Computed values

With PBE, we obtain for Cu₄ScY₃ (No. 229) an energy of formation of -0.24 eV/atom.
With r²SCAN, we obtain for ordered Ba₀.₅Sr₀.₅AlAs (No. 6) (remark: doubtful: it includes the strain energy of another functional's geometry) an energy of formation of -0.74 eV/atom.
Calculations on a sheet of ScSbSeSTe (+2% biaxial strain in its plane) with PBE (remark: doubtful) yield an electron affinity of 4.74 eV.
Calculations on VCaSrO₄ (No. 107) with MACE-MPA-0 (machine-learned potential) yield an elastic constant C44 of 58.91 GPa.
Calculations on Mo2N (I41/amd) (+2.4% biaxial strain in the (001) plane) with r²SCAN yield a computed band gap of 0.00 eV. When unstrained Mo2N (phase not stated) is measured, the band gap is 0 eV (a metal, no gap).
With PBEsol, we obtain for zirconia (No. 62) a computed band gap of 4.26 eV. In experiments on ZrO2 (phase not stated), the band gap is 5.8 eV.
Calculations on ScGe₂InTe₅ (No. 156) ((0001) plane strained biaxially by +0.5%) with PBE (remark: doubtful: it includes the strain energy of another functional's geometry) yield an energy relative to the unstrained cell of 1.183 meV/atom.
With PBE, we obtain for an isolated sheet of GeIn₂Te₄ a density of states within about 0.2 eV of the Fermi level of 0.191 states/eV per atom.
With PBEsol, we obtain for chromium phosphide (No. 194) (starting from the NiAs-type structure) a volume of 11.9 Å³/atom. In experiments on CrP (Pnma), the volume is 12.47 Å³/atom (diffraction).
Calculations on ordered Sc₀.₈Al₀.₂N (No. 139) (+2% [100] uniaxial strain, lateral dimensions fixed) with PBE yield a mean distance to the nearest neighbour of 2.157 Å, a shortest distance from Al to its first shell of neighbours of 2.073 Å and a longest distance from Al to its first shell of neighbours of 2.253 Å.
Calculations on ordered Sb₂Se₀.₅Te₂.₅ (No. 8) (under an applied pressure of 3 GPa) with PET-MAD-S 1.6+D3(BJ) (machine-learned potential) yield a volume of 29.0 Å³/atom.
With r²SCAN, we obtain for CrCu₂O₄ (No. 15) a density of 5.654 g/cm³, a mean distance to the nearest neighbour of 1.920 Å, a lattice constant a of 8.111 Å, a lattice constant b of 8.680 Å, a lattice constant c of 5.733 Å and a β of the conventional cell of 135.0 °.
With PBEsol, we obtain for BiNaO₂ (No. 12) a mean electron mass of 0.51 m_e.
With PBEsol, we obtain for RuNiCuAl (P4mm) (-2% uniaxial strain along [001]) a density of states within about 0.2 eV of the Fermi level of 0.990 states/eV per atom, a mean Fermi velocity of 2.582 10⁵ m/s and an energy relative to the unstrained cell of 2.020 meV/atom.
With revPBE, we obtain for ruthenium (No. 229) a density of states within about 0.2 eV of the Fermi level of 2.086 states/eV per atom and a mean Fermi velocity of 3.516 10⁵ m/s.
With PBEsol, we obtain for B2 MgAu (Pm-3m) a density of states within about 0.2 eV of the Fermi level of 0.281 states/eV per atom, a mean Fermi velocity of 13.44 10⁵ m/s and a melting point of 1358 K. In the lab, it shows a melting point of 1150 °C (thermal analysis).